Simulation summary

[DFT-PBEsol] trigonal Sc3In2AlN6 in P-3m1, O_N defect (site 3 of 3), 1 in 18: substitutional energy = -1.95 eV
[DFT-r2SCAN] trigonal Fe9PtPd2(0001) in P-3m1, 6.4 Å film: electronic density of states near the Fermi level (within about 0.2 eV) = 1.076 states/eV per atom, maximum local spin moment = 3.068 μ_B
[DFT-PBEsol] tetragonal Mg6VCrO8 in P4/mmm, neutral v_O defect (next to 2 Cr and 4 Mg), 32-atom cell, from the pure elements: formation energy E_f = 5.45 eV
[WC] hexagonal Zr3Ti3CoSe2 in P-62m: electronic density of states near the Fermi level (within about 0.4 eV) = 0.858 states/eV per atom
[vdW-DF2] orthorhombic AgCoF4 in Cmmm (remark: not the ground state; doubtful: it includes the strain energy of another functional's geometry): formation energy = -1.77 eV per atom
[rev-vdW-DF2] PbClBr in Pnma, (110) surface, 5.9 Å film: computed band gap Eg = 3.41 eV
[DFT-HSE06] tetragonal BaWO4, Hf_W defect, 1 in 8: substitutional energy = 3.52 eV
[DFT (LDA)] monoclinic Na2NiPbO4 in P2/m, neutral H_i defect, 32-atom cell: total magnetization of the cell = 8.922 μ_B, maximum local spin moment = 1.518 μ_B
[DFT-r2SCAN] hexagonal MgZnGa(11-20) in P-6m2, 6.5 Å film: WF = 4.24 eV
[r²SCAN+SOC] tetragonal Y3Te2Se(001) in I4/mmm, 9.1 Å film (remark: doubtful: it includes the strain energy of another functional's geometry): γ_surf = 0.24 J m⁻²
[r²SCAN+D3(BJ)] ZrSe2 in P63mc, sheet, 2 layers (remark: doubtful): valence band maximum below the vacuum level = 5.98 eV [observed: ZrSe2 (P-3m1): ionisation energy 6.12 eV (single crystal, (001) face, photoemission)]
[DFT-PBEsol] tetragonal ordered CoGa0.8Al0.2 in P4/mmm: elastic stiffness coefficient c33 = 264.9 GPa, elastic stiffness coefficient c44 = 128.6 GPa, ν (Hill average) = 0.313, longitudinal acoustic velocity (polycrystalline average) = 5.992 km/s, transverse wave speed cT in a polycrystalline solid = 3.123 km/s, θD^el = 462.2 K